First-principles data

Task: estimate the DFT (PBEsol) result for MgCdTe2 (magnesium cadmium telluride) in P4/mmm, No. 123 (-1.5% uniaxial strain along [001]) (remark: without LO-TO splitting).
Answer: maximum zone-center phonon frequency (no LO-TO splitting) 194 cm⁻¹

Task: estimate the SevenNet-0 (machine-learned potential) result for MgZnS2 (magnesium zinc sulfide) in R-3m, No. 166.
Answer: formation energy from the elements -0.95 eV/atom

Q: What does DFT (PBEsol) give for intermetallic Ni2CuSn in Amm2, No. 38?
A: The electronic DOS in a window of about ±0.2 eV centered on the Fermi energy is 0.627 states/eV per atom.

Q: What does GFN1-xTB (tight binding) give for HfTi3O8 in Cm (+2.4% biaxial strain in the (001) plane) (remark: doubtful)?
A: The m_h* (harmonic average over directions) is 3.458 m0, the strain energy is 9.527 meV atom⁻¹ and the average of the two in-plane principal stresses (tension taken as positive) is 5.387 GPa.

Task: estimate the DFT (PBEsol) result for pyrochlore Cd2Ta2O7 (+4.5% shear strain between [001] and [110]).
Answer: calculated band-gap energy 1.92 eV
When unstrained Cd2Ta2O7 (Fd-3m) is measured, the band gap is 3.35 eV.

Q: What does rSCAN give for Tl3AsS3 in R3m, No. 160 (-2% biaxial strain in the (11-20) plane)?
A: The m_h* (harmonic average over directions) is 0.542 m0.

Q: What does PBE+D3(BJ) give for In5Ga3Se6S2 in P3m1 (-1.6% uniaxial strain along [0001])?
A: The atomic volume is 26.5 Å³/atom.

Q: What does PBE+U give for Sr2Nd2Mn3O10 (strontium neodymium manganese oxide) in I4/mmm, No. 139?
A: The formation energy from the elements is -2.83 eV/atom.

Q: What does DFT (PBEsol) give for TaNSe in C2/m (remark: doubtful: the gap is so narrow that the bands may be inverted)?
A: The m_h* (harmonic average over directions) is 0.772 m0.

Q: What does DFT (PBE) give for Ba6GaN5 in P63/mcm?
A: The bulk modulus B is 51 GPa.

Task: estimate the DFT (PBEsol) result for beta-Si3N4 (-1.5% uniaxial strain along [0001], other dimensions held).
Answer: calculated lowest direct band-gap energy E_dir 4.561 eV
In the lab, unstrained Si3N4 (cubic spinel, Fd-3m) shows a band gap of 4.8 eV (powder, soft X-ray absorption and emission spectroscopy).

Q: What does vdW-DF-cx give for InCuO (indium copper oxide) in P2/c, No. 13?
A: The electronic DOS in a window of about ±0.4 eV centered on the Fermi energy is 0.236 states/eV per atom.